Within PBEsol, the neutral O vacancy (VO) in rhombohedral Fe2O3 in R-3c (calculated in a cell of 40 atoms) is found to have a density of states within about 0.4 eV of the Fermi energy of 0.788 states/eV per atom, a spin polarisation near the Fermi level of -66.67 %, a net μ_spin per cell of 18.12 Bohr magnetons and a highest spin moment of any atom of 1.799 Bohr magnetons.

Within r2SCAN, a sheet of SbScSeTe2 (remark: doubtful) is found to have an EA of 4.10 eV.

rhombohedral As3Cd4Rb in R-3m was studied in PBEsol, where its atomic volume equals 26.4 Å³/atom. In the lab, As3Cd4Rb (R-3m) shows a volume of 26.70 Å³/atom (200 K, diffraction).

Within revTPSS, Ga on the Al site (GaAl) (next to 6 Al, 2 Cu, 2 Mo and 2 Ta) in tetragonal Al5CuMoTa in P4/mmm (1 out of 20) (remark: doubtful: it includes the strain energy of another functional's geometry) is found to have a ΔE_sub of 0.04 eV.

Within PBEsol, a neutral Hf vacancy in HfNbC2 in P4/mmm (32-atom cell) is found to have a density of states within about 0.4 eV of the Fermi energy of 0.284 states/eV per atom.

Within optB88-vdW, the B2 FeRh(110) surface (thickness t = 12.8 Å) is found to have a work function Φ of 4.75 eV.

Within r2SCAN, a neutral Zn-on-Te antisite (2-fold site) in Hg2ZnTe3 in C2 (24-atom cell, from the pure elements) is found to have a defect formation enthalpy ΔHf of 1.40 eV.

Pt7Au in Fm-3m was studied in PW91, where its density of states within about 0.4 eV of the Fermi energy equals 1.259 states/eV per atom.

Within PBE+D4, Br substituting for Te (3-fold site) in a sheet of Sb2Te3 (1 in 21) is found to have a computed largest spacing between adjacent energy levels near the Fermi level of 0.586 eV and a computed gap between the highest occupied and lowest unoccupied levels of 0.000 eV.

Within r2SCAN, tetragonal Al4NiZn in I422 is found to have a density of states within about 0.2 eV of the Fermi energy of 0.329 states/eV per atom.

the trigonal CGa2O(11-20) surface in P3m1 (thickness t = 10.0 Å) was studied in SevenNet-l3i5 (machine-learned potential), where its surface formation energy equals 1.01 J/m^2.

The neutral Se vacancy (VSe) (site 2 of 5) in monoclinic ordered Hg0.8Zn0.2Se in Cm (30-atom cell, μi = μi(pure element)) was studied in WC (remark: doubtful: it includes the strain energy of another functional's geometry), where its defect formation enthalpy ΔHf equals 2.29 eV.

A neutral Cu vacancy in Mg2Cu3Zn in R-3m (24-atom cell) was studied in PBE (remark: doubtful: the average over energy may be far from the value at the Fermi level itself, and can even change the other way), where its density of states within about 0.4 eV of the Fermi energy equals 0.383 states/eV per atom.

Within r2SCAN+D3(BJ)-ATM, a sheet of monoclinic S4SnTa in P2/m (2-layer-thick film) is found to have a work function Φ of 5.62 eV.

rhombohedral SSeW in R3m was studied in RPBE, where its hole effective mass (harmonic mean over directions) equals 0.699 m₀.

Within LDA, the trigonal CNTiW(11-20) surface in P3m1 (thickness t = 4.3 Å) is found to have a surface formation energy of 3.58 J/m^2.